BAl₂NP₂ (space group P3m1)
functional: vdW-DF-C09
ΔH_f: -0.6 eV per atom

CsRbGe2Br6 (space group P4/mmm)
functional: PBE+D3(BJ)
hole effective mass (harmonic mean over directions): 0.076 m₀

rock salt silver(I) fluoride (space group Fm-3m)
functional: PBEsol+D3(BJ)
volume per atom: 14 Å³ per atom
observed: volume 14.89 Å³/atom (diffraction)

InGa₂AlO₆ (space group Cm), biaxial ε_∥ = +0.8%, (001) plane
functional: DFT-PBE
volume per atom: 12 Å³ per atom

Li₃Hg (space group Pm-3m), fixed Ag₃Hg cell
functional: DFT-PBE
density of electronic states g(E) within roughly 0.2 eV on either side of the Fermi level: 0.374 states/eV per atom
average Fermi velocity: 8.191 10⁵ m/s

SnZn2PSb (space group P4mm)
functional: DFT-PBEsol
density of electronic states g(E) within roughly 0.2 eV on either side of the Fermi level: 0.338 states/eV per atom

HfSeTe (space group P3m1)
functional: PBE+D3(BJ)
B_0: 32 GPa

Ta₂AlGe (space group Immm), fixed Ta₂SiGe cell
functional: DFT (r2SCAN)
mean nearest-neighbour (NN) spacing: 2.594 Å
Al-site bond length averaged over the 4 nearest neighbours: 2.638 Å

W₂MoO₉ (space group P-3m1), biaxial ε_∥ = +2.4%, (11-20) plane
functional: DFT-PBEsol
remark: doubtful
m_e*: 0.22 m₀

InGaY2N4 (space group P-42m), +1.5% biaxial strain in the (100) plane
functional: PBE0@PBE
remark: doubtful: the step to a band edge, which was taken from another method's bands, may not hold here
calculated band gap: 2.2 eV

K2NiF4-type Sr₂MnO₄, -1% strain applied along the [110] axis
functional: PET-OMat-S (machine-learned potential)
strain energy: 0.772 meV atom⁻¹
uniaxial stress (tension positive): -1.883 GPa

lithium metathiogermanate (Li₂GeS₃) (space group Cc)
functional: r2SCAN+rVV10
calculated band gap: 2.9 eV

rock salt scandium nitride (space group Fm-3m), biaxial ε_∥ = +3%, (001) plane
functional: SevenNet-0 (machine-learned potential)
volume per atom: 12 Å³ per atom
observed: unstrained ScN (Fm-3m): volume 11.39 Å³/atom (diffraction)

germanium telluride (GeTe) (space group Fm-3m), fixed MnTe cell
functional: DFT-PBEsol
mean nearest-neighbour (NN) spacing: 2.789 Å
Ge-site bond length averaged over the 6 nearest neighbours: 2.789 Å

AuAg3In (space group R3m)
functional: PET-OMAD-S (machine-learned potential)
B_0: 108 GPa

W₃NbS₅Se₃ (space group P3m1)
functional: DFT (r2SCAN)
remark: doubtful: it includes the strain energy of another functional's geometry
ΔH_f: -0.9 eV per atom

8H-zinc sulphide, +0.75% strain applied along the [0001] axis
functional: DFT-PBE
mean lateral strain ε_lat: -0.172 %

WTiO₄ (space group Cmmm)
functional: DFT (LDA)
volume per atom: 10 Å³ per atom

InAlO₃ (space group R32), R32 atomic arrangement with 88% mixed pairs
functional: DFT (r2SCAN)
remark: doubtful: it includes the strain energy of another functional's geometry
ΔH_f: -2.4 eV per atom

SnWO5 (space group Pmc21)
functional: WC
m_e*: 1.20 m₀

wurtzite ZnTe (space group P63mc), -1% uniaxial strain along [0001]
functional: bond-order (force field)
remark: without LO-TO splitting
highest phonon wavenumber at q = 0 (without LO–TO splitting): 243 cm⁻¹
observed: unstrained ZnTe (zinc blende, F-43m): highest zone-centre phonon 177 cm⁻¹ (single crystal, 300 K, off-resonance Raman)

silicon carbide (SiC) (space group P6₃/mmc)
functional: DFT-PBE
remark: doubtful: it includes the strain energy of another functional's geometry
ΔE (vs. P3m1 phase): 784.6 meV atom⁻¹

Sc₂AgTiN₄ (space group P-6m2), ε_biax = -1.5% in the (0001) plane, all other strains zero
functional: DFT-PBE
density of electronic states g(E) within roughly 0.2 eV on either side of the Fermi level: 0.166 states/eV per atom
strain energy: 7.605 meV atom⁻¹
⟨σ_∥⟩ (tension positive): -6.213 GPa

W₃MoO₁₂ (space group P4)
functional: DFT-PBE
remark: doubtful
m_e*: 0.24 m₀